DFT results

Q: What does r2SCAN give for Sn₅C₄O (space group Immm, no. 71) (+1.5% biaxial strain in the (001) plane)?
A: The mean atomic volume is 14 Å3/atom.

Q: What does PBEsol give for LuNiGa5 (space group P4/mmm)?
A: The bulk modulus B0 is 94 GPa.

Task: estimate the PBEsol result for L12 Co₃Ti (-0.75% uniaxial strain along [111]).
Answer: computed VBM–CBM gap 0.0 eV

Task: estimate the MACE-MPA-0 (machine-learned potential) result for CuCoAgTi (space group Pmmm, no. 47) (remark: doubtful: it relaxed to a cell whose proportions differ from the given one's by over 8%).
Answer: wavenumber of the lowest-lying optical phonon at the Brillouin zone centre (negative if imaginary) 72.34 cm^-1

Task: estimate the LDA result for N (space group P63/mmc).
Answer: mean atomic volume 18 Å3/atom

Task: estimate the PBEsol result for Y₈C₂BiP₃ (space group Amm2, no. 38) (remark: without LO-TO splitting).
Answer: maximum zone-center phonon frequency (no LO-TO splitting) 583 cm^-1

Task: estimate the PBEsol result for beta-magnesium silicide (+1.6% uniaxial strain along [111]).
Answer: mean atomic volume 21 Å3/atom
Measurements on unstrained Mg2Si (Fm-3m) find a volume of 21.34 Å³/atom (diffraction).

Task: estimate the revTPSS result for TeO2 (space group C2/c).
Answer: hole effective mass (harmonic mean over directions) 0.995 m_0

Task: estimate the r2SCAN-L result for SnCu₇ (space group Fm3̄m, no. 225).
Answer: density of states within about 0.2 eV of the Fermi energy 0.292 states/eV per atom

Q: What does HSE06+D3(BJ) give for HfTaSe4 (space group P-3m1) (+1% biaxial strain in the (0001) plane)?
A: The density of states within about 0.2 eV of the Fermi energy is 0.326 states/eV per atom.

Q: What does M05-2X give for InSbSSe₂ (space group P3m1, no. 156) (-0.5% uniaxial strain along [11-20])?
A: The computed direct gap Eg,dir is 2.880 eV and the median optical transition energy is 5.891 eV.

Q: What does EV93 give for SrCaGeO4 (space group Cmcm) (remark: doubtful)?
A: The hole effective mass (harmonic mean over directions) is 1.409 m_0.

Task: estimate the LAK result for SnCuAu₂ (space group Fm3̄m, no. 225) (at 6 GPa).
Answer: density of states within about 0.2 eV of the Fermi energy 0.269 states/eV per atom and average Fermi velocity 9.649 10⁵ m/s

Q: What does GFN1-xTB (tight binding) give for AgPd₇ (space group Fm3̄m, no. 225)?
A: The GH is 16.00 GPa, the E_VRH is 46.29 GPa, the elastic stiffness constant C11 is 150.7 GPa, the elastic stiffness constant C12 is 141.0 GPa, the elastic stiffness constant C44 is 33.58 GPa and the polycrystalline Poisson's ratio ν (Hill average) is 0.447.

Q: What does PET-OMat-S+D3(BJ) (machine-learned potential) give for ZrPtSi (space group Pnma) (+1% uniaxial strain along [001])?
A: The ΔE vs. the undeformed cell is 1.453 meV per atom and the uniaxial stress σ (positive in tension) is 2.886 GPa.

Q: What does rev-vdW-DF2 give for TaZrHfSe₆ (space group R3, no. 146)?
A: The mean atomic volume is 24 Å3/atom.